{"formula": "α-Ti₃SiC₂", "measured": "volume 11.89 Å³/atom (diffraction)", "xc": "HSEsol", "V/N [A^3/atom]": 12}
{"formula": "NaGe₃P₃", "sg": "Pmc2₁, no. 26", "measured": "volume 22.51 Å³/atom (93 K, diffraction)", "xc": "r²SCAN", "V/N [A^3/atom]": 23}
{"formula": "marshite (CuI)", "measured": "volume 29.08 Å³/atom (diffraction)", "xc": "PBE+D3", "V/N [A^3/atom]": 27}
{"formula": "TaMn₂ Laves phase", "measured": "volume 13.26 Å³/atom (diffraction)", "xc": "revPBE", "V/N [A^3/atom]": 13}